Sr2Co2O5 (space group Cc) was studied in r2SCAN, where its formation energy equals -2.10 eV/atom.
monoclinic Sn₁₆Sb(BF₄)₇F₂₈ (space group Cm) was studied in r2SCAN+rVV10, where its formation energy equals -2.68 eV/atom.
cubic Ca₃Cr₂Si₃O₁₂ (space group Ia3̄d) was studied in r2SCAN+U, where its formation energy equals -3.15 eV/atom. Measurements on Ca3Cr2Si3O12 (Ia-3d) find a formation enthalpy of -6034.6 kJ/mol (uvarovite, 298 K).
Within HSE06, monoclinic Ca₈Mn₈TiSi₇O₃₂ (space group Cm) is found to have a formation energy of -2.81 eV/atom.
Within optB86b-vdW, monoclinic BiTeSe₄ (space group P2/m) is found to have a formation energy of -0.09 eV/atom.
hexagonal BaSr₂In₆O₁₂ (space group P6̄) was studied in r2SCAN, where its formation energy equals -2.20 eV/atom.
TbAgSe2 (space group I41md) was studied in HSE06, where its formation energy equals -1.39 eV/atom.
Nb4Ga2C (space group F-43m) was studied in r2SCAN, where its formation energy equals -0.49 eV/atom.
Zr3Ag4Zn2 (space group Cccm) was studied in r2SCAN, where its formation energy equals -0.16 eV/atom.
LuAgGe (space group P-62m) was studied in r2SCAN, where its formation energy equals -0.64 eV/atom.
Within r2SCAN+U, orthorhombic Dy₂MnSbO₇ (space group Imma) is found to have a formation energy of -2.89 eV/atom.
Within r2SCAN, Ca48Ge7MoO64 (space group Fm-3m) is found to have a formation energy of -2.96 eV/atom.
BaCrTeO6 (space group C2) was studied in r2SCAN, where its formation energy equals -2.05 eV/atom.
Sb4Te2S (space group R-3m) was studied in r2SCAN+rVV10, where its formation energy equals -0.12 eV/atom.
Li2CuO2 (space group Immm) was studied in r2SCAN+U, where its formation energy equals -1.61 eV/atom. When Li2CuO2 (Immm) is measured, the formation enthalpy is -778.2 kJ/mol (powder, 298 K, oxide melt drop solution calorimetry).
Mg5Ta3N8 (space group R-3m) was studied in r2SCAN, where its formation energy equals -1.30 eV/atom.
Within r2SCANh, orthorhombic Ca₂NiPtP₂ (space group Pmc2₁) is found to have a formation energy of -1.19 eV/atom.
Mg8AlSn7As16 (space group I-4) was studied in r2SCAN, where its formation energy equals -0.41 eV/atom.
monoclinic Ba₂₄Cr₇TeO₄₈ (space group Cm) was studied in r2SCAN, where its formation energy equals -2.58 eV/atom.
orthorhombic Pr₃CuSi₃ (space group Imm2) was studied in PBEsol, where its formation energy equals -0.70 eV/atom.
Within r2SCAN, KAu2Bi2 (space group I4/mmm) (no spin) is found to have a formation energy of -0.08 eV/atom.
hexagonal Zr₆NiGa₂ (space group P6̄2m) was studied in r2SCAN, where its formation energy equals -0.45 eV/atom.
Within r2SCAN+rVV10, LaAu3Si2 (space group Cmcm) is found to have a formation energy of -0.60 eV/atom.
Within r2SCAN, TiMoN2 (space group Pmmn) is found to have a formation energy of -1.20 eV/atom.
Within r2SCAN+U, SrMnGe2O6 (space group C2/c) is found to have a formation energy of -2.32 eV/atom.
Within r2SCAN, cubic ScHf₃N₄ (space group Pm3̄m) is found to have a formation energy of -2.03 eV/atom.
orthorhombic ScHf₂N₂ (space group Immm) was studied in PBEsol, where its formation energy equals -1.58 eV/atom.
CrOF (space group Pmmn) was studied in r2SCAN+rVV10, where its formation energy equals -2.73 eV/atom.
Within r2SCAN+rVV10, monoclinic BaBS₃ (space group P2₁/c) is found to have a formation energy of -1.31 eV/atom.
triclinic Co₃SnSi₂ (space group P1) was studied in r2SCAN, where its formation energy equals -0.13 eV/atom.
WIr2 (space group Pnma) was studied in r2SCAN, where its formation energy equals -0.37 eV/atom.
orthorhombic CdNiSnO₄ (space group Imma) was studied in r2SCAN, where its formation energy equals -1.51 eV/atom.